ZnSiPAs (space group Cc, #9) / PBEsol / cell parameter a 7.743 Å / b-axis lattice constant 7.750 Å / cell parameter along the c axis 6.562 Å
NaCl-type HoN / MACE-MPA-0 (machine-learned potential) / V/N 14.5 A^3/atom [lab value: volume = 14.44 Å³/atom (diffraction)]
GaBPAs (space group R3m), neutral P interstitial, 28-atom cell / r²SCAN / density of states within about 0.4 eV of the Fermi energy 0.145 states/eV per atom
Zr<sub>3</sub>NbN<sub>4</sub> (space group Cmmm, #65), neutral N vacancy (VN) (next to 1 Nb and 5 Zr), 32-site supercell / PBEsol / average nearest-neighbor outward relaxation at the defect site 0.052 Å / largest host-atom relaxation distance 0.079 Å
MnSb(11-20) surface (space group P6<sub>3</sub>/mmc, #194), 8.0 Å thick / rev-vdW-DF2 / theoretical energy band gap 0.00 eV
HfZrCN (space group R3m) / rSCAN / density of states within about 0.4 eV of the Fermi energy 0.230 states/eV per atom
Fe<sub>2</sub>CoPd (space group Cmcm, #63) / PBEsol / cell parameter a 5.779 Å / b-axis lattice constant 8.345 Å / cell parameter along the c axis 4.052 Å / mass per unit volume 9.418 g/cm³ / nearest-neighbor distance averaged over all atoms 2.440 Å / shortest nearest-neighbor distance 2.411 Å
ZrTi<sub>2</sub>N<sub>3</sub> (space group P-3m1, #164) / PET-OMat-S (machine-learned potential) / V/N 10.5 A^3/atom
WSSe (space group R3m, #160), 2D sheet, 2-layer slab / r2SCAN+rVV10 / theoretical min. direct gap 1.390 eV [lab value: WSSe (alloy, P63/mmc): optical gap = 1.77 eV (1 layer, micro-photoluminescence peak)]
BaSn<sub>5</sub> (space group P6/mmm, #191) / r2SCAN+rVV10 (remark: doubtful) / density of states within about 0.2 eV of the Fermi energy 0.389 states/eV per atom
ordered Ga<sub>0.4</sub>Al<sub>0.6</sub>As(100) surface (space group I-4m2, #119), 8.1 Å thick / PBE / nearest-neighbor distance averaged over all atoms 2.463 Å / geometric slab thickness excluding atomic radii 6.671 Å / shortest nearest-neighbor distance 2.446 Å
TaWN<sub>2</sub>(100) surface (space group Imm2, #44), 7.2 Å thick / PBEsol / work function 4.58 eV